Calculations on the (110) surface of HfTiCu (P4/nmm) (6.5 Å film) with HISS yield a calculated energy band gap of 0.00 eV. With r2SCAN+rVV10, we obtain for the orthorhombic RuB$_2$(100) surface (4.3 Å thin film) a calculated energy band gap of 0.00 eV. As measured, bulk RuB2 (Pmmn) has a band gap of 0 eV (a metal, no gap). With LDA, we obtain for cubic CrSc$_2$H$_6$ (Fm-3m) a hole effective mass m$_h$* harmonically averaged over directions of 3.287 m_0. With rSCAN, we obtain for a neutral Al vacancy (V$_\text{Al}$) in cubic AlPt$_7$ (Fm-3m) (aluminum-rich, 32 atoms/cell) (remark: doubtful: it includes the strain energy of another functional's geometry) a defect formation enthalpy ΔH$_f$ of 2.82 eV. Calculations on tetragonal Pt$_5$YMg$_4$ (P4/mmm) with MACE-MPA-0 (machine-learned potential) yield a min. optical phonon freq. at Γ (imag. as negative) of 46.63 cm^-1. With BEEF-vdW, we obtain for cubic ZnNi$_{12}$Ge$_3$ (Im-3m) a net magnetic moment μ of 0.12 Bohr magnetons per atom. Calculations on an isolated sheet of tetragonal FeSr$_2$O$_3$Br (P4/nmm) (2 ML) with r2SCAN+D3(BJ) (remark: doubtful) yield a work function Φ of 4.96 eV. Calculations on S substituting for O in Ba2MgMoO6 (Fm-3m) (1 in 24) with r²SCAN yield a calculated maximum bandgap in the neighbourhood of the Fermi energy of 1.886 eV and a calculated HOMO-LUMO gap of 1.886 eV. In the lab, undoped Ba2MgMoO6 (Fm-3m) shows a band gap of 2.7 eV (powder, diffuse reflectance). Calculations on tetragonal InRhIrZr (I-4m2) with r²SCAN yield a lattice constant a of 4.350 Å and a length of lattice vector c of 7.180 Å. Calculations on the (100) surface of Ti3Co (Imm2) (5.7 Å film) with HSE06 (remark: doubtful: it includes the strain energy of another functional's geometry) yield a surface energy σ of 2.17 J/m2. Calculations on B substituting for Ge in Ge3P4 (P-43m) (1 in 24) with r²SCAN yield a lattice constant a of 5.195 Å, a ⟨d$_{NN}$⟩ (dopant site, 4-fold coordination) of 2.037 Å and a ΔV/V (per-atom volumes) of -1.868 %. Calculations on cubic SnNi$_4$Ag (F-43m) with PBEsol yield a DOS within ~0.4 eV of E$_F$ of 1.092 states/eV per atom. With PBEsol, we obtain for Nb3MoCo4Si4 (Pm) a heat of formation of -0.75 eV atom⁻¹. With MGGAC, we obtain for the trigonal RbGeO$_6$I(11-20) surface (P312) (5.1 Å thin film) an EA of 3.99 eV. Calculations on pyrochlore Ca$_2$Sb$_2$O$_7$ with optB88-vdW yield a calculated HOMO-LUMO gap of 0.000 eV. With rMS-RPBEl, we obtain for Pd substituting for Ni in Fe5Pt3Ni2 (P4/mmm) (25% Pd) a DOS within ~0.4 eV of E$_F$ of 0.661 states/eV per atom, a spin polarisation near the Fermi level of -44.69 %, a total magnetization of the cell of 33.59 μB and a highest spin magnetic moment among all atomic sites of 2.996 μB.